How well do first-principles methods describe Lu7Ni2Te2 (Imm2)?

### Volume
| source | value | notes |
|---|---|---|
| r²SCAN+rVV10 | 23.97 Å³/atom | calculated |
| PBE | 24.73 Å³/atom | calculated |
| PBEsol | 23.49 Å³/atom | calculated |
| r2SCAN | 24.34 Å³/atom | calculated |
| expt. | 24.54 Å³/atom | diffraction |